Simulation summary

Q: What does r2SCANh give for LiF (lithium fluoride) (Fm-3m, No. 225)?
A: The optical permittivity ε_opt is 1.97.
As measured, it has an electronic permittivity of 1.9 (cubic).

Task: estimate the r2SCANh result for cubic SrTiO3 (Pm-3m, No. 221).
Answer: optical permittivity ε_opt 5.23
As measured, SrTiO3 (Pm-3m) has an electronic permittivity of 5.8 (powder, infrared reflectivity fit).

Task: estimate the revPBE result for Li3BO3 (P21/c).
Answer: optical permittivity ε_opt 2.59

Task: estimate the B3LYP result for Bi2Mo2O9 (bismuth molybdenum oxide) (P21/c, No. 14).
Answer: optical permittivity ε_opt 4.39

Q: What does r²SCAN give for Bi2ZnB2O7 (Pba2, No. 32) (on the r2SCAN+rVV10 structure)?
A: The optical permittivity ε_opt is 4.30.

Q: What does r2SCAN with independent particles and HSE06's gap give for scheelite LiGdF4 (on the r2SCAN structure)?
A: The optical permittivity ε_opt is 2.16.

Task: estimate the HSEsol result for α-Bi2O2(SeO3).
Answer: optical permittivity ε_opt 4.45

Task: estimate the r2SCAN+rVV10 with independent particles and r2SCAN+rVV10's gap result for BiTeI (P3m1, No. 156) (on the r2SCAN+rVV10 structure).
Answer: optical permittivity ε_opt 11.9
In the lab, BiTeI (P3m1) shows an electronic permittivity of 19 (in the basal plane).

Task: estimate the r²SCAN result for LiH (lithium hydride) (Fm-3m, No. 225).
Answer: optical permittivity ε_opt 3.86
In the lab, it shows an electronic permittivity of 3.6 (table mostly at 300 K).

Task: estimate the r2SCAN with spin-orbit coupling, by independent particles and with the shift to HSE06's gap result for cubic CeO2 (on the r2SCAN structure).
Answer: optical permittivity ε_opt 5.72
In experiments on CeO2 (Fm-3m), the electronic permittivity is 5.31 (single crystal, transmissivity and reflectivity).

Task: estimate the PBE+D3 result for KClO4 (Pnma).
Answer: optical permittivity ε_opt 2.24

Q: What does HSE06+D3 give for rock-salt EuSe (Fm-3m)?
A: The optical permittivity ε_opt is 6.77.
In the lab, it shows an electronic permittivity of 5.35 (cubic).

Q: What does r²SCAN give for sphalerite ZnSe?
A: The optical permittivity ε_opt is 6.31.
In the lab, ZnSe (F-43m) shows an electronic permittivity of 5.7.

Q: What does revPBE give for BaGd2ZnO5 (barium gadolinium zinc oxide) (Pnma, No. 62)?
A: The optical permittivity ε_opt is 4.77.

Task: estimate the PBE0 result for fluorite-type SrCl2.
Answer: optical permittivity ε_opt 2.70
Measurements on SrCl2 (Fm-3m) find an electronic permittivity of 2.72 (fluorite).

Q: What does PBE+D3 give for BiMg2VO6 (Pnma)?
A: The optical permittivity ε_opt is 4.06.